DFT results

Q: What does PBEsol+SOC give for Rh₂SrSi₂ in I4/mmm?
A: The average DOS within approximately ±0.4 eV of the Fermi level is 0.355 states/eV per atom.

Task: estimate the rMS-RPBEl result for Pd₂CuSn₃ in R3̄c.
Answer: average DOS within approximately ±0.4 eV of the Fermi level 0.436 states/eV per atom

Q: What does r²SCAN give for GaZnPdIr₂FeTi₂ in I2₁2₁2₁ (-2.4% uniaxial strain along [100])?
A: The average DOS within approximately ±0.4 eV of the Fermi level is 0.392 states/eV per atom, the spin polarization near the Fermi level is -17.55 %, the maximum site-projected spin moment is 1.450 μB, the strain energy per atom is 5.505 meV per atom and the uniaxial stress (tension positive) is -5.120 GPa.

Q: What does GGA-PBEsol give for Sn₃Pd₂Ni₆Sb in Pmm2 (+0.5% uniaxial strain along [001])?
A: The average DOS within approximately ±0.4 eV of the Fermi level is 0.652 states/eV per atom, the strain energy per atom is 0.178 meV per atom and the uniaxial stress (tension positive) is 0.733 GPa.

Task: estimate the SCAN result for Cd2FeO3Cl in P4/nmm.
Answer: average DOS within approximately ±0.4 eV of the Fermi level 0.143 states/eV per atom, spin polarization near the Fermi level -41.08 % and maximum site-projected spin moment 3.965 μB

Q: What does TASK give for Ag2PbSe3 in Cmc21?
A: The average DOS within approximately ±0.4 eV of the Fermi level is 0.410 states/eV per atom.

Task: estimate the r²SCAN+rVV10 result for Co₅RuMoW in C2 (-2.4% uniaxial strain along [010]).
Answer: average DOS within approximately ±0.4 eV of the Fermi level 0.842 states/eV per atom

Q: What does GGA-PBEsol give for paramontroseite VO₂ in Pnma (-0.8% biaxial strain in the (010) plane)?
A: The average DOS within approximately ±0.4 eV of the Fermi level is 0.513 states/eV per atom, the spin polarization near the Fermi level is 85.31 %, the maximum site-projected spin moment is 0.768 μB, the strain energy per atom is 0.724 meV per atom and the mean in-plane normal stress in the tension-positive convention is -1.408 GPa.

Q: What does rev-vdW-DF2 give for Pt₃Ti₂S₃Se₇ in P3m1 (+5.4% shear strain between [11-20] and [1-100])?
A: The average DOS within approximately ±0.4 eV of the Fermi level is 0.325 states/eV per atom, the strain energy per atom is 9.090 meV per atom and the shearing stress is 2.607 GPa.

Task: estimate the GGA-PBEsol result for Al₅Ir₂NiCo₂ in P1̄.
Answer: average DOS within approximately ±0.4 eV of the Fermi level 0.430 states/eV per atom

Q: What does BLYP give for MnYbSb₂ in P4/nmm (spins 90° spiral) (remark: 4f moments left out)?
A: The average DOS within approximately ±0.4 eV of the Fermi level is 0.689 states/eV per atom, the maximum site-projected spin moment is 3.441 μB and the energy relative to the ferromagnetically initialized state is 5.764 meV per Mn atom.
Experimentally, MnYbSb2 (orthorhombic Pnma) has an ordered moment of 3.17 μB (single crystal, for Mn, single-crystal neutron diffraction).

Task: estimate the HSE12s result for ordered Hf₀.₅Zr₀.₅Ta₂MoC₃ in Pm (+1.5% biaxial strain in the (010) plane, other dimensions held).
Answer: average DOS within approximately ±0.4 eV of the Fermi level 0.193 states/eV per atom

Task: estimate the r²SCAN result for LuIn3 in Pm-3m.
Answer: average DOS within approximately ±0.4 eV of the Fermi level 0.414 states/eV per atom, G_VRH 28.47 GPa, modulus of elasticity (Hill average) 74.05 GPa, C11 98.56 GPa, C12 43.53 GPa and C44 29.12 GPa

Task: estimate the GGA-PBEsol result for ordered Ta₀.₂₅Nb₀.₇₅Au₂ in Immm.
Answer: average DOS within approximately ±0.4 eV of the Fermi level 0.351 states/eV per atom

Task: estimate the MS1 result for ordered TiTa₀.₅Nb₀.₅Co₆ in P4/mmm (-1.6% uniaxial strain along [100]).
Answer: average DOS within approximately ±0.4 eV of the Fermi level 0.635 states/eV per atom

Q: What does DFT-LDA give for Cr2Te2BrI in Pmm2 (spins alternating (010) planes)?
A: The average DOS within approximately ±0.4 eV of the Fermi level is 0.365 states/eV per atom and the maximum site-projected spin moment is 2.848 μB.

Q: What does SOGGA give for AlC₄O₂F₂ in P1̄?
A: The average DOS within approximately ±0.4 eV of the Fermi level is 0.143 states/eV per atom.

Q: What does r²SCAN+SOC give for Nb₂ScLuSi₂ in Pmma?
A: The average DOS within approximately ±0.4 eV of the Fermi level is 0.723 states/eV per atom.

Q: What does HSE give for MoTaN₂ in Pmm2 (Pmm2 order with 33% unlike pairs)?
A: The average DOS within approximately ±0.4 eV of the Fermi level is 0.338 states/eV per atom.

Task: estimate the DFT-LDA result for NbZrCAs in P3̄m1 (+2.4% biaxial strain in the (10-10) plane).
Answer: average DOS within approximately ±0.4 eV of the Fermi level 0.392 states/eV per atom

Q: What does HSE06+D3(BJ) give for ordered SnS₁.₂Te₀.₈ in P3m1 (+0.8% biaxial strain in the (0001) plane)?
A: The average DOS within approximately ±0.4 eV of the Fermi level is 0.142 states/eV per atom.

Q: What does DFT-LDA give for Ga₂Co₃Mn in P3̄m1 (at 6 GPa)?
A: The average DOS within approximately ±0.4 eV of the Fermi level is 0.685 states/eV per atom, the spin polarization near the Fermi level is 39.58 % and the maximum site-projected spin moment is 2.654 μB.

Task: estimate the SCAN+rVV10 result for Pt₃NbSe₆Te₂ in P3m1.
Answer: average DOS within approximately ±0.4 eV of the Fermi level 0.315 states/eV per atom

Q: What does optB88-vdW give for Al₆Cu₅ in Immm?
A: The average DOS within approximately ±0.4 eV of the Fermi level is 0.268 states/eV per atom.